With r²SCAN, we obtain for ordered Hf$_{0.5}$Ti$_{0.5}$O$_2$(100) surface (space group Pmma, orthorhombic) (3.9 Å thick) an electron affinity of 4.23 eV.
Calculations on ordered SrHf$_{0.5}$Ti$_{0.5}$O$_3$ (space group I4/m, tetragonal) with MACE-MPA-0+D3(BJ) (machine-learned potential) yield a formation energy of -3.51 eV/atom.
With PBE, we obtain for the point defect Co$_{\mathrm{Si}}$ (site 3 of 6) in Si$_6$Ge$_5$Sn (space group P3m1, trigonal) (sublattice concentration 1/18) a density of states within about 0.4 eV of the Fermi level of 0.168 states/eV per atom.
Calculations on fcc cadmium(111) surface (7.6 Å thick) with PBEsol (remark: doubtful) yield a surface energy of 0.48 J/m2. Experimentally, Cd (phase not stated) has a mean surface energy of 0.67 J/m² (573 K).
With EAM (force field), we obtain for Co$_4$Pt$_3$Cu$_5$ (space group Pmm2, orthorhombic) a shear modulus (Hill average) of 48.59 GPa, a Young's modulus (Hill average) of 132.5 GPa, a highest zone-centre vibration of the computed cell of 282.8 cm⁻¹, a Poisson's ratio (Hill average) of 0.363, a longitudinal speed of sound in a polycrystal of 4.160 km/s and a transverse speed of sound in a polycrystal of 1.926 km/s.
With PBE, we obtain for ordered PbS$_{0.5}$Se$_{0.5}$ (space group P4mm, tetragonal) a calculated band gap of 0.42 eV. Experimentally, PbS0.5Se0.5 (alloy, Fm-3m) has a band gap of 0.33 eV (300 K).
With PBEsol, we obtain for W$_6$C$_5$ (space group C2/m, monoclinic) a volume of 10.8 Å³/atom.
Calculations on the (110) surface of NaAgO (space group F-43m) (4.0 Å film) with PBE yield a mean distance to the nearest neighbour of 2.130 Å, a distance between the film's outermost nuclei of 3.314 Å and a shortest distance between two atoms of 2.077 Å.